Calculated properties

| Compound | Space group | Case | Theory | Remark | Result | expt. |
|---|---|---|---|---|---|---|
| ZnGa | P-6m2 | - | PET-OMAD-S (machine-learned potential) | doubtful: it relaxed to a cell whose proportions differ from the given one's by over 8%; without LO-TO splitting | highest zone-center phonon 163 cm-1 | - |
| NbRuO4 | P21/c | - | SevenNet-0 (machine-learned potential) | - | volume 11 Å³/atom | - |
| ZnHgS2 | P3m1 | - | PBEsol | - | lowest optical phonon at the zone centre (negative if imaginary) 36.91 cm⁻¹ | - |
| NiFeB2 | Amm2 | under uniaxial strain of +1.5% in the [100] direction | PBE | - | magnetic moment 0.3 μB/atom | - |
| AlGa2PAs2 | I-4m2 | -1.2% (100) biaxial strain | PBEsol | - | lattice constant c 16.56 Å; density 4.470 g/cm³; mean distance to the nearest neighbour 2.394 Å; shortest distance from As to its first shell of neighbours 2.423 Å; longest distance from As to its first shell of neighbours 2.436 Å; strain normal to the (100) plane 0.731 % | - |
| BiAgOTe | P4/nmm | +2.25% shear deformation between [100] and [001] | PET-OMAD-S (machine-learned potential) | - | energy relative to the unstrained cell 1.016 meV/atom; shear stress 0.670 GPa | - |
| ZrHfSr2O6 | Fm-3m | - | r²SCAN+rVV10 | - | formation energy -3.6 eV/atom | - |
| GaZnPtBa | R3m | - | PBE | - | density of states within about 0.2 eV of the Fermi level 0.517 states/eV per atom; mean Fermi velocity 5.285 10⁵ m/s | - |
| Bi2Se | P-3m1 | - | PW91 | doubtful | density of states within about 0.4 eV of the Fermi level 0.434 states/eV per atom | - |
| TiBr2 | - | two-dimensional (2D) nanosheet | HSE06 | - | ionization potential 4.9 eV | - |
| alpha-PbO2-type SnO2 | Pbcn | - | HSE06@PBE | - | calculated band gap 3.1 eV | SnO2 (Pbcn): band gap 3.74 eV (film, optical transmission) |
| ReMoS4 | P-6m2 | under an applied pressure of 3 GPa | rev-vdW-DF2 | - | density of states within about 0.2 eV of the Fermi level 0.542 states/eV per atom; largest spin moment on one atom 0.000 μB | - |
| Pb3PSb | Pmm2 | - | r2SCAN | - | density of states within about 0.2 eV of the Fermi level 0.283 states/eV per atom | - |
| WTeO6 | R-3 | - | PBE | - | volume 13 Å³/atom | - |
| ZrSiO4 | Cmmm | under an applied pressure of 6 GPa | PBE0@PBE | - | calculated band gap 4.1 eV | ZrSiO4 (body-centred tetragonal, I41/amd) at ambient pressure: band gap 6.5 eV (approximate experimental value) |
| ferroselite (FeSe2) | - | under uniaxial strain of +2.4% in the [010] direction | PBE | doubtful | calculated smallest direct gap 0.796 eV | - |
| Sn2Si3Ge5 | I-4m2 | -1.5% (100) biaxial strain | WC | - | volume 24 Å³/atom | - |
| Ni6MgSi6 | P6/mmm | - | PBE | - | lattice constant a 4.894 Å; lattice constant c 7.660 Å | - |
| ZnMgSe2 | P63mc | under an applied pressure of 2 GPa | LDA | - | volume 23 Å³/atom | - |
| ZnAl | P-6m2 | - | r2SCAN | doubtful: it includes the strain energy of another functional's geometry | formation energy 0.1 eV/atom | - |
| MgLi | P4/mmm | - | PW91 | doubtful | mean Fermi velocity 9.117 10⁵ m/s | - |
| AlSc3N4 | P4/mmm | - | PBE | - | elastic constant C44 175.1 GPa; Poisson's ratio (Hill average) 0.193; longitudinal speed of sound in a polycrystal 9.948 km/s; transverse speed of sound in a polycrystal 6.138 km/s; elastic Debye temperature 909.2 K | - |
| CdCoPr4 | F-43m | - | PBE | - | volume 29 Å³/atom | - |
| ZnMgSi2N4 | Pc | +1% (001) biaxial strain | PBE | - | volume 11 Å³/atom | - |